DFT results

1. L12 Pd3V, Lu_V, site fraction 1/8: PBEsol electronic density of states near the Fermi level (within about 0.4 eV) 0.901 states/eV per atom, degree of spin polarisation around E_F 68.02 %, net magnetic moment of the simulation cell (spin only) 7.299 μB, largest local spin magnetic moment μ_spin 1.359 μB
2. YSi3 in I4/mmm, Ta_Y (site 1 of 2), site fraction 1/8: PBEsol+U+SOC electronic density of states near the Fermi level (within about 0.4 eV) 0.394 states/eV per atom
3. Cu5Au in P-62m, V_Cu⁰ (next to 3 Au and 9 Cu), 36-atom supercell: HSEsol electronic density of states near the Fermi level (within about 0.4 eV) 0.229 states/eV per atom
4. AlCu2AuS4 in I-42m: r2SCAN electronic density of states near the Fermi level (within about 0.4 eV) 0.597 states/eV per atom
5. BiInSc4O in P2_1/m, Sb_Sc (site 1 of 3), site fraction 1/16: r2SCAN electronic density of states near the Fermi level (within about 0.4 eV) 0.729 states/eV per atom
6. SnPtLu in P31m, Sn_Pt⁰ (next to 3 Lu and 6 Sn), 27-atom supercell: HSE06 electronic density of states near the Fermi level (within about 0.4 eV) 0.236 states/eV per atom
7. NbTi5C3N3 in P3m1: LDA electronic density of states near the Fermi level (within about 0.4 eV) 0.344 states/eV per atom
8. CuNiWTi in P4mm: HSE06 electronic density of states near the Fermi level (within about 0.4 eV) 0.533 states/eV per atom, degree of spin polarisation around E_F 19.13 %, largest local spin magnetic moment μ_spin 0.676 μB
9. CoIr4 in I4/m: r2SCAN electronic density of states near the Fermi level (within about 0.4 eV) 0.911 states/eV per atom, degree of spin polarisation around E_F -11.76 %, largest local spin magnetic moment μ_spin 1.982 μB
10. Ti2In5 in P4/mbm: r2SCAN electronic density of states near the Fermi level (within about 0.4 eV) 0.598 states/eV per atom
11. Hf5Si3 in P-31m, Pd_Hf (15-fold site), site fraction 1/30: MGGAC electronic density of states near the Fermi level (within about 0.4 eV) 0.458 states/eV per atom
12. ThSi2-type YSi2 in I4_1/amd, Pb_Y, site fraction 1/10: LDA electronic density of states near the Fermi level (within about 0.4 eV) 0.432 states/eV per atom
13. AgRuY2C in P4/mmm, Cd_Ag, site fraction 1/6: GAM electronic density of states near the Fermi level (within about 0.4 eV) 0.495 states/eV per atom
14. Ir2WNb in Pmmm, V_W⁰, 32-atom supercell: r²SCAN+SOC electronic density of states near the Fermi level (within about 0.4 eV) 0.739 states/eV per atom
15. Ba4Pb2Bi5 in P2/m: HISS electronic density of states near the Fermi level (within about 0.4 eV) 0.368 states/eV per atom
16. BaSi2 in P6/mmm: r2SCAN electronic density of states near the Fermi level (within about 0.4 eV) 0.503 states/eV per atom
17. AlGa3Rh4La2 in C222, Si_Ga (5-fold site), site fraction 1/9: PBEsol electronic density of states near the Fermi level (within about 0.4 eV) 0.556 states/eV per atom
18. Ta2Si in Pnma, Ti_Ta (10-fold site), site fraction 1/16: r2SCAN electronic density of states near the Fermi level (within about 0.4 eV) 0.320 states/eV per atom
19. Cr3W4CN6 in P3m1, V substituting for W (site 3 of 4), 25% V: PBEsol electronic density of states near the Fermi level (within about 0.4 eV) 0.578 states/eV per atom
20. HfSnS2Te2 in P-3m1, Se substituting for S, 1 in 8: rVV10 electronic density of states near the Fermi level (within about 0.4 eV) 0.246 states/eV per atom
21. Hf2Te in C2/m: r2SCAN electronic density of states near the Fermi level (within about 0.4 eV) 0.669 states/eV per atom
22. GaNbTiC in P-6m2, C_i⁰, 32-atom supercell: HSE06 electronic density of states near the Fermi level (within about 0.4 eV) 0.242 states/eV per atom
23. InCu2BaS4 in I-42m, In_Ba⁰, 32-atom supercell: r2SCAN (remark: doubtful: the average over energy may be far from the value at the Fermi level itself, and can even change the other way) electronic density of states near the Fermi level (within about 0.4 eV) 0.338 states/eV per atom
24. CoPd3 in P4/mmm: PBEsol electronic density of states near the Fermi level (within about 0.4 eV) 1.159 states/eV per atom, degree of spin polarisation around E_F -41.39 %, largest local spin magnetic moment μ_spin 2.059 μB; vs experiment: CoPd3 (alloy, Fm-3m): ordered moment 2 μB (for Co, neutron diffuse scattering)
25. Nb3CN2 in R32, neutral N-on-C antisite, 48-atom cell: PBEsol electronic density of states near the Fermi level (within about 0.4 eV) 0.348 states/eV per atom
26. rock-salt GaP in Fm-3m: r2SCAN electronic density of states near the Fermi level (within about 0.4 eV) 0.439 states/eV per atom
27. Sc8C5 in C2/m: HSE06 electronic density of states near the Fermi level (within about 0.4 eV) 0.324 states/eV per atom
28. TiWP2 in P-3m1: r2SCAN electronic density of states near the Fermi level (within about 0.4 eV) 0.444 states/eV per atom
29. AlIn5 in Cmmm, V_In⁰ (site 2 of 3), 36-atom supercell: HSE12 electronic density of states near the Fermi level (within about 0.4 eV) 0.384 states/eV per atom
30. Ta3Si2 in P4/mbm, O_i⁰, 30-atom supercell: LDA electronic density of states near the Fermi level (within about 0.4 eV) 0.528 states/eV per atom
31. V3CrMn in C2/c, Re substituting for Mn, 1 in 6: LDA electronic density of states near the Fermi level (within about 0.4 eV) 0.786 states/eV per atom
32. Ni2RuMgC in P4/mmm, Co_Ru, site fraction 1/6: PBEsol (remark: doubtful: the average over energy may be far from the value at the Fermi level itself, and can even change the other way) electronic density of states near the Fermi level (within about 0.4 eV) 0.461 states/eV per atom